crystal, symmetry, system, method, remark, highest-frequency Γ mode without LO–TO splitting [1/cm], experiment
MgHg2Zn3S6, "P3m1, no. 156", -, PBEsol, without LO-TO splitting, 380, -
TiCuB, "Cmcm, no. 63", biaxially strained by -1.5% in the (001) plane, MACE-MPA-0 (machine-learned potential), without LO-TO splitting, 714, -
hexagonal yttrium disilicide, -, under uniaxial strain of -0.8% in the [0001] direction, PET-MAD-S 1.6 (machine-learned potential), without LO-TO splitting, 396, -
LaNiO4, "P-1, no. 2", under uniaxial strain of -1% in the [001] direction, PBEsol, without LO-TO splitting, 896, -
In2B3P3As2, "R3m, no. 160", -, PET-OMAD-S (machine-learned potential), without LO-TO splitting, 752, -
MnFeGa, "I4mm, no. 107", -, PET-OMat-S (machine-learned potential), without LO-TO splitting, 254, -
Ti3AuRh2, "P4/mmm, no. 123", -, PET-OMat-S (machine-learned potential), without LO-TO splitting, 269, -
Zr2Pt2Se7Te, "P3m1, no. 156", under uniaxial strain of +0.5% in the [1-100] direction, rVV10, without LO-TO splitting, 240, -
GaAl3N3As, Pm, +0.8% uniaxial strain along [100], PET-OMat-S (machine-learned potential), without LO-TO splitting, 708, -
Y2NiGe, Amm2, -, PBEsol, without LO-TO splitting, 212, -
SrCdSi, "P63/mmc, no. 194", cell parameters taken from SrAgSi, PBEsol, without LO-TO splitting, 329, -
calcium carbide, "P42/mnm, no. 136", -, BEEF-vdW, without LO-TO splitting, 1897, "CaC2 (I4/mmm): highest zone-centre phonon 1864 cm⁻¹ (powder, Raman at room temperature)"
SrLaZnNbO6, "P1, no. 1", cell parameters taken from BaLaZnNbO6, PBEsol, without LO-TO splitting, 727, -
Ti2Sn, "P63/mmc, no. 194", -, PET-OMAD-S (machine-learned potential), without LO-TO splitting, 290, -
Ta5V, P4/mmm, +3% uniaxial strain along [110], HISS, without LO-TO splitting, 237, -
ZrTi2VN4, "R3m, no. 160", -, PET-OMAD-S (machine-learned potential), without LO-TO splitting, 611, -
La4Sc, "I4/m, no. 87", -, PET-MAD-S 1.6 (machine-learned potential), doubtful: it relaxed to a cell whose proportions differ from the given one's by over 8%; without LO-TO splitting, 154, -
LaAg2Al3, "P6/mmm, no. 191", -, MACE-MPA-0 (machine-learned potential), without LO-TO splitting, 320, -
CsCl-type ruthenium aluminide, -, under uniaxial strain of -3% in the [111] direction, PBEsol, without LO-TO splitting, 369, -
Sr2ScO3Cl, P4/nmm, +1.5% uniaxial strain along [110], r2SCAN, without LO-TO splitting, 663, -
Hg5S3SeTe, "R3m, no. 160", -, Stillinger-Weber (force field), without LO-TO splitting, 340, -
ZrRh2Cu, "P4/mmm, no. 123", -, HSE06, without LO-TO splitting, 220, -
InAlPAs, "P3m1, no. 156", -, r2SCAN, without LO-TO splitting, 413, -
SrCF, C2/m, -, r2SCAN, without LO-TO splitting, 1931, -